Computed values

According to r2SCAN+U+rVV10, VO (P-6m2) has a calculated energy band gap of 2.1 eV.
According to PBEsol, CrO(OH) (Pmn21) has a largest atomic magnetic moment of 2.25 Bohr magnetons, a saturation magnetisation μ_0M_s of 0.00 T and an energy of the lowest non-ferromagnetic order relative to the ferromagnetic state of -46 meV per magnetic atom.
At the PBE level, ZnNiMnO4 (Imma) shows a V/N of 10 A^3/atom.
According to r2SCAN, GaCr4S8 (F-43m) has a net spin moment of 0.8 μ_B/atom.
At the HSE06 level, MnTcO3 (Pnma) shows a largest atomic magnetic moment of 4.19 Bohr magnetons and a saturation magnetisation μ_0M_s of 0.00 T.
According to r2SCAN, Ru3RhGe4 (R3) has a largest atomic magnetic moment of 0.27 Bohr magnetons, a saturation magnetisation μ_0M_s of 0.10 T, a magnitude of the spin polarization at the Fermi level of 82 % and an energy of the lowest non-ferromagnetic order relative to the ferromagnetic state of 8.4 meV per magnetic atom.
According to r2SCAN+U, NiMn2PtO6 (Cmmm) has a crystallographic density Dx of 7.42 g/cm3, an energy above the lowest-energy combination of other phases of 72 meV/atom and a total density of states (TDOS) at EF of 0.19 per eV per atom.
According to HSE06, MnRhO3 (R3) has a largest atomic magnetic moment of 4.05 Bohr magnetons, a saturation magnetisation μ_0M_s of 0.91 T and an energy of the lowest non-ferromagnetic order relative to the ferromagnetic state of 0.0 meV per magnetic atom.
At the r2SCAN+rVV10 level, VO(PO4) (P4/nmm) shows a V/N of 11 A^3/atom. Experiment gives VO(PO4) (Pnma) a volume of 11.87 Å³/atom (diffraction).
At the r2SCAN level, ThIn (Cmcm) (remark: the magnetic order is undecided) shows a largest atomic magnetic moment of 0.08 Bohr magnetons, a saturation magnetisation μ_0M_s of 0.04 T, a magnitude of the spin polarization at the Fermi level of 14 % and an energy of the lowest non-ferromagnetic order relative to the ferromagnetic state of 3 meV per magnetic atom.
According to PBE, orthorhombic perovskite KCaF3 has a formation energy per atom of -3.5 eV/atom.
According to PBE, LaPd2In (P63/mmc) has a V/N of 22 A^3/atom. In experiments on it, the volume is 21.84 Å³/atom (293 K, diffraction).
At the r2SCAN+rVV10 level, KBiPt2O6 (C2/m) shows a crystallographic density Dx of 7.16 g/cm3, an energy above the lowest-energy combination of other phases of 192 meV/atom and an atomisation energy per atom of 4.18 eV/atom.
According to r2SCAN+rVV10, Hg2WO4 (P2/c) has a net spin moment of 0.0 μ_B/atom.
At the r2SCAN+rVV10 level, CsCa2Br5 (I4/mcm) shows a crystallographic density Dx of 4.04 g/cm3 and an atomisation energy per atom of 3.81 eV/atom.
At the r2SCAN level, KSb(AsO4)2 (P-3) shows a crystallographic density Dx of 3.93 g/cm3, an energy above the lowest-energy combination of other phases of -10 meV/atom and an atomisation energy per atom of 4.17 eV/atom.